DFT-r2SCAN run on Y4Rh3Au [P4/mmm, No. 123], Hf substitutional on Y (13-fold site), on 1 of 16 sublattice sites finished: lattice constant a = 3.431 Å, cell length c = 13.98 Å, mean distance between the dopant and its 13 nearest neighbours = 3.078 Å, change in cell volume per atom = -0.788 %
DFT-r2SCAN run on SrMo31 [Fm-3m, No. 225] finished: lattice constant a = 12.69 Å
DFT-r2SCAN run on 3R-AgInO2, Pd substitutional on In, on 1 of 7 sublattice sites finished: lattice constant a = 3.264 Å, cell length c = 18.94 Å, mean distance between the dopant and its 6 nearest neighbours = 2.113 Å, change in cell volume per atom = -1.294 %
DFT-r2SCAN run on SnGe9Si2 [Cm] finished: lattice constant a = 13.37 Å, unit-cell edge length b = 4.033 Å, cell length c = 11.43 Å
DFT-r2SCAN run on Cd2HgS3 [P3m1, No. 156], In substitutional on Cd (site 2 of 2), In doping level: 12.5% finished: lattice constant a = 4.196 Å, cell length c = 10.25 Å, mean distance between the dopant and its 4 nearest neighbours = 2.526 Å, change in cell volume per atom = 1.380 %
DFT-PBEsol run on MgV2O6 [C2/m, No. 12] (remark: doubtful: this method may have relaxed the cell to another structure than the given one) finished: lattice constant a = 9.893 Å, cell length c = 6.994 Å; vs experiment: a = 9.296, b = 3.5, c = 6.741 Å (monoclinic brannerite-type, powder XRD, on the paper's own axes)
DFT-r2SCAN run on Sc2SbSe [Pnma, No. 62], Sn substitutional on Sb, on 1 of 8 sublattice sites finished: lattice constant a = 6.845 Å, unit-cell edge length b = 4.028 Å, cell length c = 13.61 Å, mean distance between the dopant and its 7 nearest neighbours = 2.988 Å, change in cell volume per atom = 0.193 %
DFT-r2SCAN run on Ti2PtNiGe2 [P-4m2, No. 115], Si substitutional on Ge, on 1 of 8 sublattice sites finished: lattice constant a = 4.065 Å, cell length c = 5.849 Å, mean distance between the dopant and its 10 nearest neighbours = 2.718 Å, change in cell volume per atom = -0.520 %